First-principles data

| Formula | Space group | Case | Functional | Remark | Result | measured |
|---|---|---|---|---|---|---|
| CsRbBr2I4 | #166 | - | DD-r²SCANH | - | computed smallest direct gap 3.453 eV | - |
| KrF2 | P42/mnm | at 4 GPa | HSEsol+SOC | - | computed smallest direct gap 4.807 eV | - |
| Mg3Pb3Se5Te | #156 | same cell size and shape as Mg3Cd3Se5Te | DFT-HSE06 | - | computed smallest direct gap 1.649 eV; directional harmonic mean hole mass ⟨1/mh*⟩⁻¹ 0.752 m0 | - |
| Cs3Rb2CuSbAs | R3m | - | revTPSS | - | computed smallest direct gap 1.264 eV | - |
| CH3N3O2Se | P-1 | at 2 GPa | HSE06+D3(BJ) | - | computed smallest direct gap 5.021 eV | - |
| C6H3F5O3Se | #2 | P = 1.5 GPa | DD-r²SCANH | - | computed smallest direct gap 6.441 eV | - |
| AgPbSeF | #129 | - | TM | - | computed smallest direct gap 1.754 eV | - |
| HfTiNi2Si2 | #160 | - | DFT-HSE06 | - | computed smallest direct gap 1.518 eV; directional harmonic mean hole mass ⟨1/mh*⟩⁻¹ 0.677 m0 | - |
| Pb2Cd4SSe5 | #156 | - | DFT-PBEsol | - | computed smallest direct gap 1.024 eV | - |
| LiAgWO4 | I-4 | - | DD-RSH-CAM | - | computed smallest direct gap 6.894 eV | - |
| ZrTiO4 | #47 | uniaxially strained by +2.4% along [010] | DFT-PBEsol | - | computed smallest direct gap 1.930 eV | unstrained ZrTiO4 (alloy, Pbcn): band gap = 3.65 eV (diffuse reflectance at room temperature) |
| C14H10N4O4 | #2 | uniaxially strained by -2.4% along [100] | r²SCAN0 | - | computed smallest direct gap 5.154 eV | - |
| PbTaNbV2O11 | R3m | -2% biaxial strain in the (0001) plane | DFT-HSE06 | - | computed smallest direct gap 3.837 eV | - |
| Hf4SnS4Se6 | #156 | - | LC-ωPBE | - | computed smallest direct gap 6.278 eV | - |
| rocksaline MgMoN2 | - | shear strain of +3% between the [11-20] and [0001] directions | DFT-HSE06 | - | computed smallest direct gap 2.443 eV; median optical transition energy 6.252 eV; E(ε) − E(0) 4.999 meV per atom; shear stress 5.603 GPa | - |
| SrSnZr2O6 | #146 | - | DFT (LDA) | - | computed smallest direct gap 2.988 eV | - |
| orthorhombic Bi2Se3 | - | -1.5% (001) biaxial strain | GW (G0W0 from r²SCAN) | - | computed smallest direct gap 1.512 eV | unstrained Bi2Se3 (quintuple-layer structure, R-3m): band gap = 0.3 eV (ARPES) |
| TlSbF6 | #166 | initialized in the R-3m phase | DFT-HSE06 | - | computed smallest direct gap 6.153 eV; arithmetic mean of the Voigt and Reuss shear moduli 5.36 GPa; Hill Young's modulus EH 14.36 GPa; stiffness matrix element C11 26.41 GPa; stiffness matrix element C12 14.81 GPa; stiffness matrix element C13 8.41 GPa | - |
| pyrite PtP2 | - | - | optB88-vdW | - | computed smallest direct gap 1.491 eV | - |
| W2CrSe4Te2 | #156 | +1.5% (0001) biaxial strain | DFT-HSE06 | - | computed smallest direct gap 1.084 eV | - |
| PbS | Amm2 | +1% biaxial strain in the (001) plane | sX-LDA | - | computed smallest direct gap 0.822 eV | unstrained PbS (rocksalt, Fm-3m): smallest direct gap = 0.41 eV (300 K, direct) |
| HgMoO4 | #88 | - | HISS | - | computed smallest direct gap 3.741 eV | - |
| Ge7Si | #115 | - | B3LYP | doubtful: the k-mesh, or the interpolation on it, may be too coarse | computed smallest direct gap 1.460 eV | - |
| YVNi2Sn2 | #160 | - | DFT-r2SCAN | - | computed smallest direct gap 0.819 eV | - |
| RbMgAuTe2 | #119 | same cell size and shape as RbMgAgTe2 | DFT-HSE06 | - | computed smallest direct gap 1.649 eV | - |
| MgAl2P2 | #194 | same cell size and shape as MgIn2P2 | MS1 | - | computed smallest direct gap 1.768 eV | - |
| La3Cu3Sb4 | I-43d | +1.5% biaxial strain in the (110) plane | TASK | - | computed smallest direct gap 0.553 eV | - |
| InGa3Al3As7 | R3m | - | DFT (LDA) | - | computed smallest direct gap 0.366 eV | - |
| C6H18SSi2 | #15 | P = 8 GPa | HSE06+D3 | - | computed smallest direct gap 5.978 eV | - |
| PbCd2ZnSe4 | #1 | - | LC-ωPBE | - | computed smallest direct gap 6.648 eV | - |
| PbCdSnTe3 | #156 | +3.6% equibiaxial strain in (0001), other strain components zero | HSEsol | - | computed smallest direct gap 1.082 eV | - |
| GeC | #194 | -3.6% uniaxial deformation along [0001], cell otherwise fixed | DFT (LDA) | - | computed smallest direct gap 0.338 eV | - |